DFT results

GGA-PBE gives a Ru substitutional on Co (RuCo) in CsCl-type CoSi (sublattice concentration 1/16) a maximum spin magnetic moment on a single atom of 0.756 μ_B. HSE06 hybrid DFT predicts that the (010) monoclinic Cr1 F2 surface [P2₁/c, #14] (11.6 Å thin film) has a maximum spin magnetic moment on a single atom of 3.773 μ_B. GGA-PBEsol gives calcite-type FeBO₃ a maximum spin magnetic moment on a single atom of 3.804 μ_B. As measured, it has an ordered moment of 4.7 μB (for Fe, at 77 K). GGA-PBE gives orthorhombic Ba1 F4 Fe1 [Cmc2₁, #36] a maximum spin magnetic moment on a single atom of 3.338 μ_B. In the lab, it shows an ordered moment of 4.1 μB (for Fe, 4.2 K). AM05 gives rhombohedral Mg1 Ni1 O2 [R3̄m, #166] a maximum spin magnetic moment on a single atom of 1.516 μ_B. GGA-PBEsol gives rhombohedral Co1 Ni1 O6 Ti2 [R3, #146] (remark: not the ground state) a maximum spin magnetic moment on a single atom of 2.378 μ_B. r2SCAN meta-GGA predicts that a neutral Mg-on-Ge antisite in MgGa2GeN4 [I-4] (32-atom cell) has a maximum spin magnetic moment on a single atom of 0.286 μ_B. r2SCAN meta-GGA predicts that a neutral Cu-on-Se antisite in chalcopyrite CuInSe2 [I-42d] (32-atom cell) has a maximum spin magnetic moment on a single atom of 0.088 μ_B. HSE06 hybrid DFT gives the (112̄0) trigonal Mn1 S2 Zn1 surface [P3m1, #156] (7.7 Å thin film) (remark: not the ground state) a maximum spin magnetic moment on a single atom of 4.490 μ_B. r2SCAN meta-GGA gives orthorhombic Cu1 Li2 O2 [Immm, #71] a maximum spin magnetic moment on a single atom of 0.618 μ_B. As measured, it has an ordered moment of 0.963 μB (orthorhombic Immm, single crystal, for Cu, 2 K, single-crystal neutron diffraction). r2SCAN meta-GGA gives MnHgSe2 [Cm] a maximum spin magnetic moment on a single atom of 4.284 μ_B. PBEsol+U predicts that rhodochrosite (MnCO3) [R-3c] has a maximum spin magnetic moment on a single atom of 4.293 μ_B. When it is measured, the ordered moment is 5 μB (calcite, for Mn). rVV10 predicts that a sheet of InCr3O4Cl4 [Pmm2] (2 layers) has a maximum spin magnetic moment on a single atom of 2.421 μ_B. DFT-LDA gives the (100) surface of HfVO4 [Cmmm] (6.5 Å film) a maximum spin magnetic moment on a single atom of 1.002 μ_B. WC gives the (110) surface of VNiSi [F-43m] (5.8 Å film) a maximum spin magnetic moment on a single atom of 0.941 μ_B. DFT-LDA gives the (112̄0) rhombohedral Ag1 Cr1 Se1 Te1 surface [R3m, #160] (3.8 Å thin film) a maximum spin magnetic moment on a single atom of 2.729 μ_B.